Within HSE, a sheet of 4H-tin disulfide (space group P6_3mc, no. 186) (3 layers) is found to have a theoretical smallest direct gap of 2.442 eV. When bulk SnS2 (P-3m1) is measured, the smallest direct gap is 2.88 eV (optical measurement).

In2SSe2 (space group Cm, no. 8) was studied in HSE06@PBE, where its theoretical smallest direct gap equals 1.331 eV.

A sheet of MoSeTe (space group Pnma, no. 62) (2 layers) was studied in DFT-LDA, where its theoretical smallest direct gap equals 1.180 eV.

Within HSE03, the (11-20) surface of TlBiSe2 (space group R-3m) (4.3 Å film) is found to have a theoretical smallest direct gap of 2.164 eV.

The (11-20) facet of sodium bismuth sulfide (NaBiS2) (space group R-3m, no. 166) (8.0 Å film) was studied in PBE+D3, where its theoretical smallest direct gap equals 1.901 eV. In experiments on NaBiS2 (alloy, Fm-3m), the band gap is 1.4 eV (nanostructure, optical absorption).

the PbSn3O8(0 1 0) surface (space group Cmmm, no. 65) (10.4 Å film) was studied in PBEsol0, where its theoretical smallest direct gap equals 1.922 eV.

Within r²SCAN+D3(BJ), a sheet of β-zirconium nitride chloride (2 layers) is found to have a theoretical smallest direct gap of 2.464 eV. In experiments on bulk ZrNCl (R-3m), the smallest direct gap is 3.4 eV (at an unstated temperature, by optical absorption).

Within HSE, the rocksalt potassium chloride(0 0 1) surface (18.7 Å film) is found to have a theoretical smallest direct gap of 6.258 eV. When bulk KCl (NaCl structure, Fm-3m) is measured, the band gap is 8.5 eV (approximate value).

ScInN2 (space group P4/mmm, no. 123) was studied in HSE, where its theoretical smallest direct gap equals 1.931 eV.

the Cd5S2Se2Te(1 0 0) surface (space group I-4m2, no. 119) (4.3 Å film) was studied in HSEsol, where its theoretical smallest direct gap equals 2.356 eV.

tetragonal LaOCl (space group P4/nmm) was studied in HSE06@PBE, where its theoretical smallest direct gap equals 6.399 eV.

Within PBEsol+D3(BJ), In4GaP5 (space group Imm2, no. 44) is found to have a theoretical smallest direct gap of 0.706 eV. In experiments on Ga0.2In0.8P (alloy, F-43m), the band gap is 1.54 eV (single crystal, 300 K, direct, absorption).

Within DFT-LDA, the (110) surface of CsTlClI (space group P4mm) (10.2 Å film) is found to have a theoretical smallest direct gap of 2.624 eV.

The (1 0 1) facet of bismuth oxyselenide (Bi2O2Se) (space group I4/mmm, no. 139) (3.7 Å film) was studied in HSE06@PBE, where its theoretical smallest direct gap equals 2.832 eV.

The (11-20) surface of InAl2NP2 (space group P3m1) (5.6 Å film) was studied in HSEsol, where its theoretical smallest direct gap equals 1.481 eV.

SiSn (space group P6_3mc, no. 186) was studied in r²SCAN, where its theoretical smallest direct gap equals 0.446 eV.

A sheet of antimony selenide (Sb2Se3) (space group Pnma, no. 62) (2 layers) was studied in PBE+D3(BJ), where its theoretical smallest direct gap equals 0.874 eV. Experiment gives bulk Sb2Se3 (orthorhombic, Pnma) a smallest direct gap of 1.17 eV (298 K).

Within PBE+D3(BJ), the (1 1 1) facet of diamond (carbon) (22.6 Å film, hydrogen-capped) (remark: doubtful) is found to have a theoretical smallest direct gap of 3.745 eV. Measurements on bulk C (diamond, Fd-3m) find a smallest direct gap of 7.4 eV (298 K).

Within HSE06@PBE, the (0 1 0) facet of bismuth trifluoride (BiF3) (space group Pnma, no. 62) (3.6 Å film) is found to have a theoretical smallest direct gap of 5.742 eV.

Within HSE, the vacancy-ordered double perovskite rubidium hexabromostannate(1 1 1) surface (space group Fm-3m, no. 225) (12.7 Å film) is found to have a theoretical smallest direct gap of 2.546 eV.

Within HSE06@PBE, a sheet of GeSiP2 (space group Cm, no. 8) (1 layer) is found to have a theoretical smallest direct gap of 2.480 eV.

Within r²SCANh, the Mg2Zn2S3Se(11-20) surface (space group P3m1, no. 156) (5.9 Å film) is found to have a theoretical smallest direct gap of 3.775 eV.

the KRbAu2(1 1 0) surface (space group Fm-3m, no. 225) (14.5 Å film) was studied in HSE, where its theoretical smallest direct gap equals 0.759 eV.

A sheet of NbSeSBr2 (space group P-1, no. 2) (2 layers) was studied in HSE06@PBE, where its theoretical smallest direct gap equals 2.200 eV.